First-principles data

Task: estimate the hybrid DFT (HSE06) result for CaBi2TiO6 [R3].
Answer: calculated energy band gap 4.19 eV

Experimentally, MnFe2Si (Fm-3m) has a volume of 10.92 Å³/atom (diffraction).
Q: What does DFT-PBEsol give for MnFe2Si [Fm-3m]?
A: The volume per atom is 10.5 Å³/atom.